Calculated properties

LaY3Fe4C4 (space group I4mm, no. 107); DFT (LDA); volume: 14.6 Å3/atom
Ag2CdSnS3Se (space group Cm, no. 8); DFT-HSE06; volume: 25.6 Å3/atom
ScGaAl2O6 (space group R3m, no. 160); r2SCAN+D3(BJ); volume: 10.0 Å3/atom
ordered Hf0.5Zr0.5Mo2 (space group F-43m, no. 216); MACE-MPA-0 (machine-learned potential); volume: 18.1 Å3/atom
FeCu3 (space group P4/mmm); DFT-r2SCAN; volume: 11.8 Å3/atom
NbAu3 (space group P4/mmm, no. 123); DFT (LDA); volume: 16.6 Å3/atom
GaAlBP3 (space group P3m1, no. 156); rSCAN; volume: 17.6 Å3/atom
PbCdSnTe3 (space group P3m1, no. 156); DFT-r2SCAN; volume: 31.7 Å3/atom
thallium tetrafluoroaluminate (TlAlF4) (space group P4/mmm, no. 123); DFT-PBEsol; volume: 14.1 Å3/atom; vs experiment: volume 14.36 Å³/atom (diffraction)
Mg3Ni5PdSb3 (space group Imm2, no. 44); GAM; volume: 15.0 Å3/atom
ZrTaSn2S4Se4 (space group C2/m, no. 12); r2SCAN+rVV10; volume: 23.2 Å3/atom
Na2CuNbS4 (space group I-42m, no. 121); PET-OMat-S (machine-learned potential); volume: 24.5 Å3/atom
PtNiGe2Si2 (space group R-3m, no. 166), +1.2% uniaxial strain along [0001]; DFT-PBEsol; volume: 15.6 Å3/atom
ordered Sn0.5Ge0.5 (space group Pmna, no. 53), +2% uniaxial strain along [010]; DFT-r2SCAN; volume: 29.0 Å3/atom
Zn4SSeTe2 (space group Amm2); DFT (LDA); volume: 23.5 Å3/atom
Sc2ZnAl (space group P4/mmm, no. 123), +3% biaxial strain in the (110) plane; DFT-HSE06; volume: 19.9 Å3/atom
cubic MnZrF6 (space group Fm-3m), +0.5% biaxial strain in the (001) plane; r2SCAN+rVV10; volume: 17.4 Å3/atom
ordered In0.2Ga0.4Al0.4As (space group I-4m2, no. 119); DFT-r2SCAN; volume: 23.9 Å3/atom
Be2STe (space group I-42d), +2.4% biaxial strain in the (001) plane; GAM; volume: 19.4 Å3/atom
beta-Zn2P2O7 (space group C2/m); SCAN+rVV10; volume: 10.6 Å3/atom; vs experiment: Zn2P2O7 (C2/c): volume 10.96 Å³/atom (diffraction)
TiS3 (space group Cmcm), +0.75% biaxial strain in the (010) plane; GFN1-xTB (tight binding) (remark: doubtful: it relaxed to a cell whose proportions differ from the given one's by over 8%); volume: 16.4 Å3/atom; vs experiment: unstrained TiS3 (P21/m): volume 18.12 Å³/atom (293 K, diffraction)
SbNbO4 (space group Cmc21, no. 36); PET-MAD-S 1.6+D3(BJ) (machine-learned potential); volume: 13.7 Å3/atom; vs experiment: SbNbO4 (Pna21): volume 13.47 Å³/atom (diffraction)
tungsten digermanide (WGe2) (space group I4/mmm, no. 139), +1% uniaxial strain along [110]; DFT-PBEsol; volume: 15.0 Å3/atom
Ga2AlAs3 (space group P3m1, no. 156); DFT (LDA); volume: 22.2 Å3/atom